Calculated properties

Task: estimate the PBEsol result for the (221) surface of Mg3SiN in Pm-3m.
Answer: surface energy 1.06 J/m²

Q: What does HSE06 give for tetragonal Zr₃Al₄O₁₂ in P4/nbm, no. 125 (temperature: 300)?
A: The lattice thermal conductivity along c at 300 K by the Boltzmann equation in HSE06 is 7.04 W/(m K).

Q: What does r²SCAN, Reuss's bound at 300 K give for LaCoTeO6 in P6322?
A: The Reuss bulk modulus at 300 K by r2SCAN is 149.1 GPa.

Task: estimate the r2SCAN result for orthorhombic SnZrO₄ in Cmmm, no. 65 (temperature: 300).
Answer: lattice thermal conductivity in its best direction at 300 K by the Boltzmann equation in r2SCAN 39.35 W/(m K), mean lattice thermal conductivity with one isotope of each element at 300 K by the Boltzmann equation in r2SCAN 30.32 W/(m K), share of the heat-carrying phonons' scattering that is by four-phonon collisions at 300 K by the Boltzmann equation in r2SCAN 4.0 %, free path beyond which half of the heat is carried at 300 K by the Boltzmann equation in r2SCAN 63.7 nm, lattice thermal conductivity along a at 300 K by the Boltzmann equation in r2SCAN 25.37 W/(m K) and lattice thermal conductivity along b at 300 K by the Boltzmann equation in r2SCAN 23.68 W/(m K)

Q: What does PBEsol give for orthorhombic BeHf₂B in Amm2, no. 38?
A: The bulk modulus is 154 GPa.

Q: What does r²SCAN+rVV10 give for NaHgAsS4 in I-4?
A: The density is 4.33 g/cm³, the energy above competing phases is 56 meV/atom and the cohesive energy is 2.89 eV/atom.

Task: estimate the r²SCAN with the gap of HSE06, with independent particles result for ZrTaNbON4 in Cmc21 (gap: HSE06, wavelength: 248, period: 100, width: 30, height: 150).
Answer: film's refractive index n at 248 nm 3.01 and film's extinction coefficient k at 248 nm 1.63

Q: What does r2SCAN give for cubic Tc₂WV (111) in Fm3̄m, no. 225?
A: The surface energy is 3.13 J/m².

Task: estimate the r2SCAN result for cubic IrNaCs₂F₆ (100) in Fm3̄m, no. 225.
Answer: surface energy 0.44 J/m²

Q: What does a fit to the RPA's screening (on r²SCAN's bands) give for monoclinic SrBaPH in P2₁/c, no. 14?
A: The inverse range of the screening is 1.17 Å⁻¹.

Q: What does r2SCAN give for monoclinic V₂CuO₆ in P2₁/c, no. 14 (temperature: 300) (remark: without scattering by spins)?
A: The lattice thermal conductivity in its best direction at 300 K by the Boltzmann equation in r2SCAN is 4.84 W/(m K), the mean lattice thermal conductivity with one isotope of each element at 300 K by the Boltzmann equation in r2SCAN is 3.48 W/(m K), the lattice thermal conductivity along a at 300 K by the Boltzmann equation in r2SCAN is 4.70 W/(m K), the lattice thermal conductivity along b at 300 K by the Boltzmann equation in r2SCAN is 2.83 W/(m K) and the lattice thermal conductivity along c at 300 K by the Boltzmann equation in r2SCAN is 2.88 W/(m K).

As measured, Dy2O3 (Ia-3) has a band gap of 5.0 eV.
Q: What does r2SCAN give for rhombohedral Dy₂O₃ in R3̄c, no. 167 (remark: 4f levels left out)?
A: The calculated band gap is 4.83 eV.

Q: What does r²SCAN, from the optical spectrum give for tetragonal Ga₃Li in P4₂/mnm, no. 136?
A: The plasma energy of the free electrons is 6.55 eV.

Q: What does Boltzmann equation in PET-MAD, on a structure that the potential relaxed and DFT didn't give for tetragonal Ga₂HgGeP₄ in I4̄2m, no. 121 (temperature: 300, grain: 50)?
A: The share of the lattice thermal conductivity that is tunnelling between modes at 300 K by the Boltzmann equation in a learned potential is 0.57 %, the share of the heat-carrying phonons' scattering that is by four-phonon collisions at 300 K by the Boltzmann equation in a learned potential is 14.7 %, the free path beyond which half of the heat is carried at 300 K by the Boltzmann equation in a learned potential is 125.7 nm, the lattice thermal conductivity along a at 300 K by the Boltzmann equation in a learned potential is 12.62 W/(m K), the lattice thermal conductivity along b at 300 K by the Boltzmann equation in a learned potential is 12.62 W/(m K) and the lattice thermal conductivity along c at 300 K by the Boltzmann equation in a learned potential is 10.39 W/(m K).

Q: What does isotropic Eliashberg theory in r²SCAN give for trigonal AsS₂ in P3̄m1, no. 164 (spin-orbit: if heavy)?
A: The superconducting temperature by isotropic Eliashberg theory in r2SCAN, with any correction for spin-orbit coupling is 7.2 K.

Task: estimate the r2SCAN result for orthorhombic Pt₇I₈Br₆ in Cmce, no. 64.
Answer: density 6.57 g/cm³, energy above competing phases 34 meV/atom and cohesive energy 2.99 eV/atom

Experiment gives GaAs (F-43m) a volume of 22.59 Å³/atom (diffraction).
Task: estimate the r2SCAN result for WZ GaAs.
Answer: volume 22.8 Å³ per atom

Q: What does r2SCAN give for orthorhombic BiLaTeO₆ in P2₁2₁2₁, no. 19?
A: The energy of formation is -2.00 eV per atom.

Task: estimate the r2SCAN result for rhombohedral YLa₃O₆ in R3̄, no. 148.
Answer: electronic permittivity by r2SCAN 3.95

Task: estimate the r2SCAN result for hexagonal Co₇Fe in P6̄m2, no. 187.
Answer: energy of formation 0.05 eV per atom

Q: What does r2SCAN give for tetragonal AlIr₂Cs₂As₂Se₂ in P4̄m2, no. 115?
A: The bulk modulus is 48 GPa.

Task: estimate the a fit to the RPA's screening (on r²SCAN's bands) result for BeSiAs2 in P-4m2.
Answer: inverse range of the screening 1.25 Å⁻¹

Q: What does HSE06 give for orthorhombic ZrInF₅ in Cmce, no. 64 (wavelength: 193)?
A: The birefringence at 193 nm on HSE06's bands is 1.276.

Q: What does r2SCAN give for YCrO4F in C2/m?
A: The volume is 14.9 Å³ per atom.

Q: What does HSEsol give for triclinic Ga₂Hg₃Ag₂S₂Cl₆ in P1̄, no. 2 (remark: without LO-TO splitting)?
A: The top optical phonon is 386 cm⁻¹.

When Sc2CaO4 (Pnma) is measured, the volume is 12.20 Å³/atom (diffraction).
Task: estimate the r2SCAN result for cubic Sc₂CaO₄ in Fd3̄m, no. 227.
Answer: volume 13.3 Å³ per atom

Q: What does DD-r²SCANH with spin-orbit coupling give for ScSbO4 in P2/c?
A: The calculated band gap is 5.85 eV.

In experiments on GeO2 (P42/mnm), the formation enthalpy is -580.2 kJ/mol, or -2.0045 eV/atom (crII, 298.15 K).
Task: estimate the r²SCAN+rVV10 result for rutile GeO2 in P42/mnm.
Answer: energy of formation -1.90 eV per atom

Task: estimate the r²SCAN+rVV10 result for the (10-2) surface of AgC2N3 in P21/m.
Answer: surface energy 0.21 J/m²

Q: What does r2SCAN give for tetragonal AlZn₂AgO₄ in I4̄2m, no. 121?
A: The bulk modulus is 140 GPa.

Task: estimate the r²SCAN+rVV10 result for tetragonal Ga₁₄Au₈K in I4mm, no. 107.
Answer: shear modulus 17 GPa and Young's modulus 48 GPa

Task: estimate the r²SCAN+rVV10 result for Y2SeI2 in P-3m1.
Answer: volume 31.3 Å³ per atom